First-principles data

Compound  Space group  System  Method  Remark  Result  expt.
Li2HgSnS2Te2  C2  +5.4% shear strain between [010] and [001]  PBEsol  -  E_strain 4.602 meV atom⁻¹; shear stress 1.015 GPa  -
Al2Co4CrRu  R-3m  -  r2SCAN  -  formation energy per atom -0.24 eV atom⁻¹  -
Si2WZn  I-4m2  -  LDA  -  near-Fermi-level density of states (DOS, window half-width ≈ 0.2 eV) 0.616 states/eV per atom; average Fermi velocity 4.143 10⁵ m/s  -
AlMo8  I4/mmm  -  PBEsol  -  near-Fermi-level density of states (DOS, window half-width ≈ 0.2 eV) 0.551 states/eV per atom; isotropic shear modulus μ (Hill approximation) 112.4 GPa; Young's modulus (Voigt–Reuss–Hill average) 293.8 GPa; elastic stiffness coefficient c11 410.6 GPa; elastic stiffness coefficient c12 171.8 GPa; elastic stiffness coefficient c13 165.4 GPa  -
CCl3F3Si  C2/m  at 3 GPa  PET-MAD-S 1.6+D3(BJ) (machine-learned potential)  -  cell volume per atom 17.2 Å³/atom  CCl3F3Si (C2/m) at ambient pressure: volume = 21.24 Å³/atom (diffraction)
FHHgO  Pmn2_1  on the lattice of HCdOF  HSE06  -  mean nearest-neighbour distance 1.458 Å; average distance from the Hg site to its 6 nearest neighbors 2.325 Å  -
Al4GaN2P3  I-4m2  -  TM  -  cell volume per atom 15.6 Å³/atom  -
Ti2CuAl2  I4mm  +1% biaxial strain in the (001) plane  EAM (force field)  -  E_strain 0.719 meV atom⁻¹; average in-plane stress (σ_xx + σ_yy)/2 (tensile > 0) 0.652 GPa  -
CuMn2InTe4  I-42m  -  PBEsol  -  directional harmonic mean hole mass ⟨1/m_h*⟩⁻¹ 1.947 mₑ; largest on-site spin moment 4.068 μ_B  -
2H-MoTe2  P63/mmc  -  rVV10  -  effective mass of electrons 0.54 mₑ  -
Cs2AlGaC4O12  P-1  -2% uniaxial strain along [100]  PBEsol  -  computed minimum direct band gap 4.176 eV  -
AuCrS2  P2/c  -  LDA  not the ground state  magnetization M 0.75 Bohr magnetons per atom  -